Compound & Space group & measured & Functional & Mean atomic volume [Å^3/atom] \\
\hline
HfZrCl4Br4 & P2 & - & LDA & 27.2 \\
Hg2Zn3Se3Te2 & Cm, #8 & - & HSE & 27.8 \\
Cs2CaZn2Se3S & Cm, #8 & - & HSE & 29.5 \\
Ti4CoNi3 & Amm2, #38 & - & GGA-PBEsol & 13.0 \\
strontium tungstate & P2/c, #13 & - & LDA & 13.3 \\
Ni4SnSiO8 & F-43m & - & GGA-PBEsol & 10.1 \\
Ru2Cu3Pt5Al4 & Amm2 & - & MACE-MPA-0 (machine-learned potential) & 14.4 \\
Y2Al3S6 & C2 & - & GGA-PBEsol & 19.8 \\
Be3ZnO4 & I-42m, #121 & - & HSE & 7.9 \\
Nb6FeAs2 & P-62m, #189 & - & r²SCAN & 16.5 \\
Ag3Br4Cl & Cm, #8 & - & r²SCAN & 27.3 \\
CuSbTe & Pnma, #62 & - & PET-OMat-S (machine-learned potential) & 29.0 \\
AuAl & P4/nmm, #129 & - & r2SCAN+SOC & 16.6 \\
2H-barium nickelate & - & volume = 13.20 Å³/atom (diffraction) & HISS+SOC & 13.0 \\
TiTa5W6 & Immm, #71 & - & EAM (force field) & 16.7 \\
CdHg3Ge2Te8 & C2, #5 & - & GGA-PBEsol & 33.6 \\